DFT results

Measurements on unstrained GaN (P63mc) find a volume of 11.52 Å³/atom (diffraction). With DFT (PBEsol), we obtain for wurtzite gallium(III) nitride (+3% (11-20) biaxial strain) a volume of 11.9 Å³/atom. Calculations on AlB2N3 [Imm2, no. 44] (uniaxial [010] strain of -1.5%) with DFT (PBEsol) yield a volume of 7.2 Å³/atom. Calculations on ordered Sc0.5Al0.5N [P4/mmm, no. 123] (+1.2% (001) biaxial strain) with DFT-LDA yield a volume of 9.9 Å³/atom. With r2SCAN+SOC, we obtain for Ti5Ru [Cmmm] (+3% uniaxial strain along [100]) a volume of 16.5 Å³/atom. When Ca3Al2O6 (Pm-3m) is measured, the volume is 13.43 Å³/atom (diffraction). With rigid-ion Morse (force field), we obtain for tricalcium aluminate (Ca3Al2O6) [I4/mmm, no. 139] a volume of 11.5 Å³/atom. With EAM (force field), we obtain for TiTa4 [R-3m, no. 166] (-3.6% (0001) biaxial strain) a volume of 17.3 Å³/atom. With r2SCAN meta-GGA, we obtain for PbCd3Se2Te2 [Cm, no. 8] a volume of 27.0 Å³/atom. With DFT-LDA, we obtain for Sc2GeSb2Te7 [P-3m1, no. 164] a volume of 28.6 Å³/atom. With PET-MAD-S 1.6 (machine-learned potential), we obtain for BeHg3Te4 [P-43m] a volume of 31.8 Å³/atom. With HSE06+D3(BJ), we obtain for bromine chloride (BrCl) [Cm, no. 8] a volume of 32.8 Å³/atom. Calculations on La3Ga [I4/mmm] with r2SCAN meta-GGA yield a volume of 29.8 Å³/atom. In experiments on CrSi2 (P6222), the volume is 12.02 Å³/atom (diffraction). With MS1, we obtain for C40 chromium disilicide [P6222, no. 180] a volume of 11.7 Å³/atom. Calculations on Mg2ZrLi [P4/mmm, no. 123] with mBEEF yield a volume of 20.9 Å³/atom. Calculations on TaTi2C [P63/mmc, no. 194] with MACE-MPA-0 (machine-learned potential) yield a volume of 14.1 Å³/atom. Calculations on ordered AlP0.5Sb0.5 [R3m, no. 160] with DFT (PBEsol) yield a volume of 24.5 Å³/atom. In the lab, unstrained InSb (F-43m) shows a volume of 33.85 Å³/atom (diffraction). With DFT (PBEsol), we obtain for wurtzite indium(III) antimonide (uniaxial [0001] strain of +1.5%) a volume of 34.9 Å³/atom. With r2SCAN meta-GGA, we obtain for ordered Mg0.2Zn0.8O [I4/mmm, no. 139] a volume of 9.7 Å³/atom. Calculations on Mg3Pt2ZnSi2 [P3m1] with r2SCAN meta-GGA yield a volume of 16.3 Å³/atom. With HSEsol, we obtain for Mo2Ru [I4/mmm] a volume of 14.6 Å³/atom. With DFT (PBEsol), we obtain for ordered K0.5Rb1.5PdH2 [Amm2, no. 38] a volume of 22.2 Å³/atom. Calculations on CsBiF4 [P4/mmm, no. 123] with AM05 yield a volume of 19.0 Å³/atom. Calculations on Ca3AlN3 [P4/mmm] with SG4 yield a volume of 15.9 Å³/atom. Calculations on ordered Mg0.25Cd0.25Hg0.5S [Pm, no. 6] with r2SCAN meta-GGA yield a volume of 25.0 Å³/atom. Calculations on W3Te4 [P63/m] (+1.5% uniaxial strain along [1-100]) with r2SCAN meta-GGA yield a volume of 24.7 Å³/atom.